Calculated properties

According to GGA-PBE, Zn6AgAu [No. 166] has a mass density of 9.269 g/cm³, a ⟨dNN⟩ of 2.709 angstrom, a lattice constant a of 4.445 angstrom, a c-axis length of 21.89 angstrom and a first-shell ⟨d⟩ at the Zn site of 2.887 angstrom.

At the WC level, HgZn2SeTe2 [No. 156] shows a volume of 28.9 Å^3/atom.

According to r2SCAN meta-GGA, ordered Sn0.5Si0.5C [No. 115] (uniaxial strain ε = -0.8% along [100]) has a theoretical Eg^dir of 2.275 eV.

According to GGA-PBEsol, AlV4Se8 [No. 216] (constrained to the V4AlS8 lattice) has an electronic density of states near the Fermi level (within about 0.4 eV) of 0.686 states/eV per atom and a largest on-site spin moment of 0.015 μ_B.

According to r2SCAN meta-GGA, NbZr2HfN4 [No. 160] (uniaxial strain ε = -0.75% along [0001]) has a volume of 11.6 Å^3/atom.

At the PET-OMAD-S (machine-learned potential) level, Mo2WN3 [No. 12] (C2/m ordered phase, 33% dissimilar pairs) shows a volume of 9.8 Å^3/atom.

According to GGA-PBE, GaIn2N2As [No. 156] (uniaxial strain ε = -1% along [0001]) has a lattice constant a of 3.715 angstrom, a c-axis length of 18.35 angstrom, a mass density of 6.093 g/cm³, a ⟨dNN⟩ of 2.198 angstrom, a shortest Ga–neighbor distance in the first coordination shell of 1.947 angstrom and a maximum first-shell Ga–neighbour separation r_max of 2.202 angstrom.

According to PET-OMAD-S (machine-learned potential), TeP2 [No. 194] (remark: doubtful: it relaxed to a cell whose proportions differ from the given one's by over 8%) has a volume of 23.4 Å^3/atom.

At the WC level, CuPt-ordered GaP0.5As0.5 shows a ΔEf of -0.35 eV per atom.

At the rev-vdW-DF2 level, NiMnP2S6 [No. 5] (biaxial ε∥ = -2.4%, (001) plane) shows a largest on-site spin moment of 4.005 μ_B, a strain-induced change in total energy of 11.40 meV/atom and an average in-plane stress (σxx + σyy)/2 (tensile > 0) of -4.038 GPa.

According to DFT-LDA, MnFeNi6 [Pmm2] (remark: doubtful: it includes the strain energy of another functional's geometry) has a ΔEf of -0.02 eV per atom.

In experiments on unstrained In0.5Ga0.5Sb (alloy, F-43m), the band gap is 0.43 eV. At the HSE06+SOC level, CuPt-ordered In0.5Ga0.5Sb (uniaxial strain ε = +1% along [11-20]) (remark: doubtful: the step to a band edge, which was taken from another method's bands, may not hold here) shows a theoretical bandgap of 0.00 eV.

According to GGA-PBE, ordered CdSe0.25Te0.75 [No. 156] has a direction-averaged hole mass mh (harmonic mean) of 0.131 m_e.

According to GGA-PBE, Ru2Pt2GeSi3 [No. 6] has a mass density of 10.54 g/cm³, a ⟨dNN⟩ of 2.440 angstrom, a lattice constant a of 5.712 angstrom, a length of lattice vector b of 3.208 angstrom, a c-axis length of 6.442 angstrom and an angle between the a and c axes of the conventional cell of 90.21 deg.

According to PET-OMAD-S (machine-learned potential), HfWO5 [Pm] (remark: without LO-TO splitting) has a highest optical phonon frequency at Γ of 889 cm^-1.

According to GGA-PBEsol, ordered Sn0.75Si0.25C [No. 38] (chemically ordered, Ima2) (remark: doubtful: it includes the strain energy of another functional's geometry) has a total-energy difference E − E(ordered P-43m) of 33.23 meV/atom.

At the HSE03 level, a sheet of molybdenum diselenide (MoSe2) (uniaxially strained by +0.5% along a shortest lattice vector) shows a theoretical bandgap of 1.72 eV.

According to GGA-PBEsol, Ga2AlSbAs2 [P3m1] has a B0 of 63 GPa.

According to MACE-MPA-0 (machine-learned potential), ordered Sn0.125Si0.875 [No. 215] (constrained to the GeSi7 lattice) has a G_VRH of 34.12 GPa, an E_Hill of 92.56 GPa, an elastic constant C11 of 137.5 GPa, an elastic constant C12 of 92.51 GPa and an elastic constant C44 of 45.08 GPa.

At the PBE+U level, Al5Ni3Eu2 [No. 72] shows a theoretical band gap on the k-point mesh, which may exceed the true gap (0 if below 0.1 eV) of 0.00 eV.

At the r2SCAN meta-GGA level, a sheet of Mo2W2S5Se3 (in-plane uniaxial ε = +3.6%, ⊥ shortest lattice translation, other dimensions kept constant) shows a ⟨dNN⟩ of 2.446 angstrom, a thickness between the outermost atoms of 3.265 angstrom, a shortest Se–neighbor distance in the first coordination shell of 2.526 angstrom and a maximum first-shell Se–neighbour separation r_max of 2.567 angstrom.

At the GGA-PBE level, tetragonal CuSrO2 shows an elastic constant C13 of 39.41 GPa, an elastic constant C33 of 168.1 GPa, an elastic constant C44 of 51.13 GPa, a Poisson's ratio νH in the Hill approximation of 0.249, an aggregate compressional wave velocity VP of 5.981 km s⁻¹ and a transverse sound velocity vt of the polycrystalline aggregate of 3.456 km s⁻¹.

At the GGA-PBEsol level, Al3BN2As2 [No. 25] shows a ΔEf of -0.39 eV per atom.

At the GGA-PBEsol level, NbVO5 [Cm] (+2.4% biaxial strain in the (010) plane) shows a strain-induced change in total energy of 8.146 meV/atom and an average in-plane stress (σxx + σyy)/2 (tensile > 0) of 4.119 GPa.

Measurements on unstrained ZrTiO4 (alloy, Pbcn) find a band gap of 3.65 eV (diffuse reflectance at room temperature). According to GGA-PBE, ZrTiO4 [Cmmm] (+1.5% uniaxial strain along [001]) has a theoretical bandgap of 2.13 eV.

At the r2SCAN meta-GGA level, MgSrBr4 [No. 123] shows a ΔEf of -1.96 eV per atom.

According to GGA-PBE, GaInNSb [No. 160] (biaxial ε∥ = +0.8%, (0001) plane) has an electronic density of states near the Fermi level (within about 0.2 eV) of 0.219 states/eV per atom.

In the lab, InSb (zincblende, F-43m) shows a bulk modulus of 47 GPa. At the PET-MAD-S 1.6 (machine-learned potential) level, wurtzite indium antimonide [No. 186] (optimized starting from the Cmc2_1 phase) shows a B0 of 44 GPa.

At the GFN1-xTB (tight binding) level, Mo3SnS8 [P-6m2] (remark: doubtful: it relaxed to a cell whose proportions differ from the given one's by over 8%) shows a volume of 17.5 Å^3/atom.

At the GGA-PBEsol level, MoSi2-type AlAu2 (uniaxial strain ε = -1% along [001]) shows an electronic density of states near the Fermi level (within about 0.2 eV) of 0.242 states/eV per atom, a Fermi-surface average of vF of 11.45 10⁵ m/s, a strain-induced change in total energy of 0.689 meV/atom and a uniaxial stress σ (positive in tension) of -1.015 GPa.

According to PBE+D3(BJ), ordered WS1.5Se0.5 [No. 156] (at p = 1.5 GPa) has a volume of 17.5 Å^3/atom.

At the GGA-PBEsol level, antiperovskite Ca3PbO [Pm-3m] (at 1 GPa) shows a B0 of 62 GPa.